Calculated properties

vdW-DF-cx run on MgWO4 (Cmcm) finished: V/N = 13.4 Å^3/atom [expt.: MgWO4 (P2/c): volume = 10.98 Å³/atom (diffraction)]
DFT (r2SCAN) run on MgAl2HfO6 (R3) finished: incompressibility = 195 GPa
DFT (r2SCAN) run on B6As5N (P31m) finished: calculated density = 5.155 g cm⁻³, ⟨d_NN⟩ = 1.860 Å, unit-cell edge length a = 5.613 Å, cell length c = 5.354 Å, N–neighbour distance averaged over the 4 closest atoms = 1.638 Å, As–neighbour distance averaged over the 4 closest atoms = 2.078 Å
hybrid DFT (HSE06) run on monoclinic Ag2CO3, at 2.5 GPa finished: theoretical band gap E_g = 2.01 eV [expt.: Ag2CO3 (monoclinic, P21/m) at ambient pressure: band gap = 2.5 eV]